First-principles data

Compound & Symmetry & Method & MLIP-relaxed volume (no DFT relaxation) [Å^3/atom] & MLFF formation energy E_form of the MLFF-optimised structure without DFT re-optimisation [eV/atom] & MLIP energy above competing phases (MLIP-relaxed structure, no DFT relaxation) [meV atom⁻¹] & experiment \\
\hline
SnNb2S4 & R32 & a learned potential, on a structure that the potential relaxed and DFT didn't & 19.95 & -1.057 & 60 & - \\
tantalum indium sulfide Ta16InS3 & P4mm & a learned potential, on a structure that the potential relaxed and DFT didn't & 17.94 & -0.265 & 87 & - \\
Ta-Pd-Ga compound Ta6Pd16Ga7 & Fm-3m & a learned potential, on a structure that the potential relaxed and DFT didn't & 15.14 & -0.460 & 141 & - \\
GaHfOSe2 & P3m1 & a learned potential, on a structure that the potential relaxed and DFT didn't & 20.25 & -1.875 & 50 & - \\
Ir-Be-Zn compound Ir2Be2Zn & I4/mmm & a learned potential, on a structure that the potential relaxed and DFT didn't & 11.34 & -0.459 & 46 & - \\
SrTa2O6 & P4/mmm & a learned potential, on a structure that the potential relaxed and DFT didn't & 13.56 & -3.287 & 30 & SrTa2O6 (Pnma): volume 13.12 Å³/atom (diffraction) \\
Ni3GeSb & Pnma & a learned potential, on a structure that the potential relaxed and DFT didn't & 13.73 & -0.321 & 28 & - \\
iridium gallium silicide Ir2Ga2Si & P-4c2 & a learned potential, on a structure that the potential relaxed and DFT didn't & 14.77 & -0.530 & 55 & - \\